Simulation summary

When Li3ReO4 [P2/c] is calculated with r2SCAN, the electronic band gap at the r2SCAN level without SOC is 0.30 eV. When SrLaAl3O7 [No. 35] is calculated with r2SCAN, the electronic band gap at the r2SCAN level without SOC is 5.10 eV. When Na2(NH3)H2 [No. 8] is calculated with r2SCAN, the electronic band gap at the r2SCAN level without SOC is 3.62 eV. We ran r2SCAN on LiNbO3-type ZnGeO3 [No. 161] and found that its electronic band gap at the r2SCAN level without SOC is 2.45 eV. When SnGeS3 [P21/c] is calculated with r2SCAN, the electronic band gap at the r2SCAN level without SOC is 1.66 eV. As measured, it has a band gap of 2.23 eV. When SrSc2O4 [Fd-3m] is calculated with r2SCAN, the electronic band gap at the r2SCAN level without SOC is 4.07 eV. When KAlSe2 [No. 15] is calculated with r2SCAN, the electronic band gap at the r2SCAN level without SOC is 3.40 eV. When SrYAgSeS2 [No. 63] is calculated with r2SCAN, the electronic band gap at the r2SCAN level without SOC is 1.95 eV. When Ba2AsI [No. 166] is calculated with r2SCAN, the electronic band gap at the r2SCAN level without SOC is 1.44 eV. We ran r2SCAN on C18H18BNO [No. 2] and found that its electronic band gap at the r2SCAN level without SOC is 2.80 eV. We ran r2SCAN on K2IF7 [No. 15] and found that its electronic band gap at the r2SCAN level without SOC is 4.05 eV. We ran r2SCAN on C6H16N2O6P2Pb [C2/c] and found that its electronic band gap at the r2SCAN level without SOC is 4.36 eV. We ran r2SCAN on CaAg2SnSe4 [No. 23] and found that its electronic band gap at the r2SCAN level without SOC is 0.34 eV. We ran r2SCAN on KSeO2Cl [No. 11] and found that its electronic band gap at the r2SCAN level without SOC is 2.26 eV. We ran r2SCAN on C4H20FO4P [I41/a] and found that its electronic band gap at the r2SCAN level without SOC is 6.69 eV. When BaRh4S8 [No. 12] is calculated with r2SCAN, the electronic band gap at the r2SCAN level without SOC is 1.00 eV. We ran r2SCAN on BiMg2O2(PO4) [Pnma] and found that its electronic band gap at the r2SCAN level without SOC is 4.32 eV. We ran r2SCAN on AgPdF3 [No. 11] and found that its electronic band gap at the r2SCAN level without SOC is 0.67 eV. We ran r2SCAN on CuAlTeSe [No. 24] and found that its electronic band gap at the r2SCAN level without SOC is 1.21 eV. We ran r2SCAN on K2TaH7 [No. 15] and found that its electronic band gap at the r2SCAN level without SOC is 2.96 eV. When Cs2IF7 [No. 15] is calculated with r2SCAN, the electronic band gap at the r2SCAN level without SOC is 4.08 eV. When BiMgF5 [No. 14] is calculated with r2SCAN, the electronic band gap at the r2SCAN level without SOC is 5.49 eV. When Li5ReO6 [No. 12] is calculated with r2SCAN, the electronic band gap at the r2SCAN level without SOC is 2.64 eV. We ran r2SCAN on Sc3AlO6 [No. 36] and found that its electronic band gap at the r2SCAN level without SOC is 4.70 eV. We ran r2SCAN on LuSeBr [No. 59] and found that its electronic band gap at the r2SCAN level without SOC is 2.60 eV. We ran r2SCAN on LiTlHPO3 [C2] and found that its electronic band gap at the r2SCAN level without SOC is 4.52 eV. When CsPbYCl6 [No. 149] is calculated with r2SCAN, the electronic band gap at the r2SCAN level without SOC is 5.02 eV. We ran r2SCAN on C16H14BN6Tl [No. 4] and found that its electronic band gap at the r2SCAN level without SOC is 3.29 eV. When CsCdAuS2 [No. 67] is calculated with r2SCAN, the electronic band gap at the r2SCAN level without SOC is 2.58 eV. As measured, CsCdAuS2 (orthorhombic) has a band gap of 3.06 eV. When CsAuAl2Br8 [R-3] is calculated with r2SCAN, the electronic band gap at the r2SCAN level without SOC is 2.45 eV. We ran r2SCAN on Ge4Te3Se [P2/c] and found that its electronic band gap at the r2SCAN level without SOC is 0.32 eV. We ran r2SCAN on Rb2VSeS2 [No. 12] and found that its electronic band gap at the r2SCAN level without SOC is 0.85 eV.